Computed values

Ba₂CoWO₆ (Fm-3m) by r²SCAN+rVV10 => mean atomic volume 13.1 Å3/atom [lab value: volume 13.30 Å³/atom (diffraction)]
KCl by BEEF-vdW => Γ-point TO mode frequency 130 cm^-1 [lab value: zone-centre TO phonon 142 cm⁻¹ (infrared reflectivity oscillator fit)]
InI (Cmcm) by r²SCAN+D3 => optical permittivity ε_opt 8.89 [lab value: electronic permittivity 7.7]
δ-AuSn (P63/mmc) by MACE-MPA-0 (a learned potential that was trained on PBE), at its own relaxed structure and not DFT's => mean atomic volume 23.9 Å3/atom [lab value: volume 22.35 Å³/atom (diffraction)]